DFT results

tetragonal HfTiPb2O6 [P4/mmm], external pressure of 2 GPa by DFT-PBEsol (remark: doubtful) → electron band mass 0.74 m_0
rhombohedral AlIn2ScO6 [R3], R3-ordered, unlike-pair fraction 46% by DFT-PBEsol → ΔE relative to the R3 ordered structure (42% unlike pairs) 0.141 meV/atom
epsilon-SnAg3 by DFT-PBE → cell parameter a 4.889 Å, cell parameter along the b axis 6.089 Å, unit cell dimension c 5.220 Å, mass density 9.454 g/cm³, nearest-neighbor distance averaged over all atoms 2.980 Å, distance from tin to the closest atom in its first coordination shell 3.002 Å; vs lab value: a = 2.99, c = 4.81 Å (on the paper's own axes), density 9.83 g/cm³ (aged filings)
InGaPAs [Pm], -3% biaxial strain in the (100) plane by HSE06@PBE → calculated E_g (direct) 1.074 eV
trigonal Sr2H3I [P-3m1], +2% [1-100] uniaxial strain by DFT-PBE → electron band mass 0.56 m_0
Ca2AlTaO6 [P4/mmm] by DFT-PBE → ΔE_f -2.96 eV/atom
tetragonal GaAl [P4/mmm], external pressure of 6 GPa by DFT (LDA) (remark: without LO-TO splitting) → ω_max(Γ) 272 1/cm
B3 AlP, under biaxial strain of +2.4% in the (110) plane by DFT-PBE (remark: without LO-TO splitting) → ω_max(Γ) 415 1/cm; vs lab value: unstrained AlP (zincblende, F-43m): zone-centre TO phonon 54.5 meV
orthorhombic BiInNi2 [Pmn2_1], uniaxial ε_[010] = +3.6%, ε_⊥ = 0 by DFT-PBE → electronic density of states near the Fermi level (within about 0.2 eV) 0.724 states/eV per atom, energy relative to the unstrained structure 7.365 meV/atom, tension-positive uniaxial stress 3.337 GPa
alpha-GaPO4 by DFT-PBE (remark: doubtful: the differences between the cells may be largely numerical noise or rounding) → electron band mass 0.52 m_0
Bi2SeTe2, sheet by DFT-PBE → hole effective mass (harmonic mean over directions) 0.524 m_0
Zr3CoNi4Si4 [Pm], on the lattice of Ti3CoNi4Si4 by DFT-PBE → electronic density of states near the Fermi level (within about 0.4 eV) 0.613 states/eV per atom
In2GaAlP4 [Pm] by DFT-PBE → ΔE_f -0.36 eV/atom
TmCoP [Pnma] by DFT-PBE → volume 15.3 A^3/atom
rock-salt NbC, under biaxial strain of -4.5% in the (111) plane by DFT (r2SCAN) → volume 10.6 A^3/atom; vs lab value: unstrained NbC (Fm-3m): volume 11.16 Å³/atom (diffraction)
WPbO4 [Pnna] by DFT (LDA) → electron band mass 1.94 m_0
trigonal Ge2InGaTe5 [P3m1] by DFT (LDA) → electronic density of states near the Fermi level (within about 0.2 eV) 0.338 states/eV per atom
monoclinic ZnMg5O6 [P2/m] by HSE06@PBE → calculated band-gap energy 5.25 eV
cubic PbNa2ClF6 [Fm-3m] by PET-MAD-S 1.6 (machine-learned potential) (remark: without LO-TO splitting) → ω_max(Γ) 490 1/cm
WMoN2 [Pmm2] by optB86b-vdW → volume 10.2 A^3/atom
cubic SnK2Br6 [Fm-3m] by MACE-MPA-0 (machine-learned potential) → ΔE_f -1.35 eV/atom; vs lab value: SnK2Br6 (phase not stated): formation enthalpy -1218 kJ/mol (298 K)
CdZnF4, sheet, +1.2% uniaxial strain along a shortest lattice vector by PBE+SOC (remark: doubtful) → hole effective mass (harmonic mean over directions) 3.091 m_0
tetragonal ZrHfBa2O6 [P4/mmm], constrained to the Pb2HfZrO6 lattice by LAK → calculated band-gap energy 4.15 eV
Fe2SSe [P21/m] by DFT-PBEsol (remark: doubtful) → electronic density of states near the Fermi level (within about 0.2 eV) 0.491 states/eV per atom